crystal & space group & case & method & remark & result & observed \\
\hline
B2 AgSc & - & - & MACE-MPA-0 (machine-learned potential) & - & atomic volume 20.4 Å³ per atom & volume = 19.86 Å³/atom (diffraction) \\
orthorhombic TiHfPb2O6 & Pmm2 & - & DFT-PBE & doubtful & average electron effective mass 1.20 mₑ & - \\
trigonal Sn2PbSSe2 & P-3m1 & biaxial ε_∥ = -2.4%, (11-20) plane & DFT-PBEsol & without LO-TO splitting & top zone-centre optical mode 210 cm-1 & - \\
rhombohedral AlGaPAs & R3m & - & HSE06@PBE & - & calculated energy band gap 2.01 eV & - \\
tetragonal Y2Se2Te & I-4m2 & - & DFT-PBE & - & elastic constant C44 -56.56 GPa & - \\
TiCo3Al2 & P-3m1 & - & DFT-PBE & - & electronic density of states near the Fermi level (within about 0.2 eV) 0.562 states/eV per atom; spin polarization near E_F 65.48 %; maximum local spin moment 0.415 μB & - \\
rhombohedral ZrSnSe3 & R3m & - & SevenNet-l3i5 (machine-learned potential) & - & arithmetic mean of the Voigt and Reuss shear moduli 10.22 GPa; aggregate Young's modulus Y (VRH) 28.59 GPa; elastic constant C11 69.08 GPa; elastic constant C12 41.36 GPa; elastic constant C13 35.73 GPa; elastic constant C33 62.39 GPa & - \\
SrSbO3 & Pm-3m & - & DFT-r2SCAN & - & electronic density of states near the Fermi level (within about 0.2 eV) 0.131 states/eV per atom & - \\
orthorhombic TaBiN2Cl2 & Cmmm & - & DFT-PBE & doubtful: the k-mesh, or the interpolation on it, may be too coarse & electronic density of states near the Fermi level (within about 0.2 eV) 0.197 states/eV per atom & - \\
tetragonal Nb2LaKO6 & P4/mmm & - & PET-MAD-S 1.6 (machine-learned potential) & - & atomic volume 13.1 Å³ per atom & - \\
trigonal AlGaCu2O4 & P-3m1 & biaxial ε_∥ = +2%, (0001) plane & DFT-PBE & without LO-TO splitting & top zone-centre optical mode 736 cm-1 & - \\
rhombohedral Mg6Sb3As & R-3m & at 4 GPa & HSE06@PBE & - & calculated energy band gap 0.70 eV & - \\
monoclinic SnCuAg2 & P2_1/m & biaxial ε_∥ = -2.4%, (001) plane & PET-OMat-S (machine-learned potential) & - & E_strain 2.902 meV/atom; average in-plane stress (tensile positive) -0.914 GPa & - \\
tetragonal AlZn4Sr5 & P4/mmm & - & DFT-PBEsol & - & electronic density of states near the Fermi level (within about 0.2 eV) 0.664 states/eV per atom; arithmetic mean of the Voigt and Reuss shear moduli 16.12 GPa; aggregate Young's modulus Y (VRH) 43.03 GPa; elastic constant C11 51.01 GPa; elastic constant C12 41.51 GPa; elastic constant C13 37.30 GPa & - \\
Y2GaAlO6 & R3 & - & DFT-HSE06 & - & calculated lowest direct bandgap 6.364 eV & - \\
trigonal Sn3TiS7Se & P3m1 & uniaxially strained by -1.5% along [11-20] & rev-vdW-DF2 & - & atomic volume 22.4 Å³ per atom & - \\